DFT results

| Formula | Symmetry | Case | measured | Method | Remark | Result |
|---|---|---|---|---|---|---|
| rhombohedral double perovskite Ba₂BiTaO₆ | - | - | - | vdW-DF2 | doubtful | mh* (harmonic average over directions) 0.488 m0 |
| β-ferrous telluride | - | - | FeTe (P63/mmc): volume 17.67 Å³/atom (diffraction) | rVV10 | - | V/N 22.3 Å³/atom |
| InAlGaAs₃ | #8 | - | - | PET-MAD-S 1.6 (machine-learned potential) | - | B0 63 GPa |
| AgYF₂I₂ | #160 | - | - | SevenNet-l3i5+D3(BJ) (machine-learned potential) | without LO-TO splitting | highest phonon wavenumber at q = 0 (without LO–TO splitting) 529 cm^-1 |
| VSeTe | - | sheet, +3% uniaxial strain in its plane, at right angles to a shortest lattice vector, other dimensions held | - | PBEsol | - | average nearest-neighbour interatomic distance 2.548 Å; thickness d from the bottommost to the topmost atom 3.290 Å; shortest V–X distance (X in the first shell) 2.471 Å; maximum distance from V to its first-shell neighbors 2.718 Å |
| Ta3NbO10 | Pmm2 | - | - | r2SCAN | - | formation enthalpy -3.03 eV atom⁻¹ |
| K4CdAs2 | R-3m | - | - | LDA | - | mh* (harmonic average over directions) 1.902 m0 |
| In2AlBi3 | P3m1 | on the lattice of In2AlSb3 | - | r2SCAN | - | electronic DOS in a window of about ±0.2 eV centered on the Fermi energy 0.021 states/eV per atom; G_VRH 19.30 GPa; VRH-averaged elastic modulus E 52.07 GPa; elastic stiffness constant C11 87.27 GPa; elastic stiffness constant C12 44.20 GPa; elastic stiffness constant C13 39.78 GPa |
| alpha-Zr | P63/mmc | - | - | ADP (force field) | without LO-TO splitting | highest phonon wavenumber at q = 0 (without LO–TO splitting) 181 cm^-1 |
| HfZrSnSe₆ | #156 | +2% biaxial strain in the (0001) plane, other dimensions held | - | PBE0@PBE | - | calculated smallest direct gap 2.503 eV |
| SnBi₂Te₄ | - | sheet | - | PBEsol | - | electron affinity (EA) 4.38 eV |
| spinel dicobalt silicate | - | -1.5% biaxial strain in the (001) plane | unstrained Co2SiO4 (olivine, Pnma): ordered moment 3.86 μB (single crystal, for Co, 2.5 K, Co1 site (0,0,0), total moment, single-crystal neutron diffraction) | LDA | - | spin polarization ratio near the Fermi energy -99.59 %; maximum atom-resolved spin moment 2.594 Bohr magnetons |